{"compound": "V4C2AsSe", "space_group": "P-6m2", "method": "PBEsol", "cell volume per atom [Å^3/atom]": 12}
{"compound": "In2Ga2S3Se", "space_group": "R3m", "method": "HSE06+D3(BJ)", "cell volume per atom [Å^3/atom]": 24}
{"compound": "VAsO5", "space_group": "P4/nmm", "method": "vdW-DF2", "cell volume per atom [Å^3/atom]": 14, "experiment": "VAsO5 (P21/c): volume 11.92 Å³/atom (298 K, diffraction)"}
{"compound": "Mg2SSe", "space_group": "R-3m", "method": "PBEsol", "cell volume per atom [Å^3/atom]": 19}
{"compound": "Ag3SbTe4", "space_group": "I-42m", "method": "PBEsol", "cell volume per atom [Å^3/atom]": 32}
{"compound": "CsCl-type MgSc", "method": "r²SCAN-L", "cell volume per atom [Å^3/atom]": 23}
{"compound": "ZnHg3Se4", "space_group": "Amm2", "method": "AM05", "cell volume per atom [Å^3/atom]": 29}
{"compound": "AlNbO4", "space_group": "P2/c", "method": "r2SCAN", "cell volume per atom [Å^3/atom]": 10}
{"compound": "Ba4Y3LuO10", "space_group": "Cm", "method": "PBEsol", "cell volume per atom [Å^3/atom]": 18}
{"compound": "KAuS2", "space_group": "P4/mbm", "method": "r2SCAN", "cell volume per atom [Å^3/atom]": 25}
{"compound": "Sc3SeS2", "space_group": "Immm", "method": "HISS+SOC", "cell volume per atom [Å^3/atom]": 18}
{"compound": "BaHfN2O8", "space_group": "C2/m", "method": "r2SCAN", "cell volume per atom [Å^3/atom]": 13}